{"compound": "intermetallic TaNi₃", "space_group": "Pmmn", "observed": "volume 12.22 Å³/atom (diffraction)", "method": "SevenNet-l3i5 (machine-learned potential)", "atomic volume [Å^3/atom]": 12.3}
{"compound": "gallium aluminum arsenide (Ga₂AlAs₃)", "space_group": "Cm", "system": "S-for-As substitution (S(As)) (site 5 of 6), 16.7% S doping", "method": "DFT-PBEsol", "unit cell dimension a [Å]": 20.48, "b [Å]": 4.130, "c-axis length [Å]": 6.914, "⟨d_NN⟩ (dopant site, 4-fold coordination) [Å]": 2.434, "relative change in volume per atom [%]": -0.086}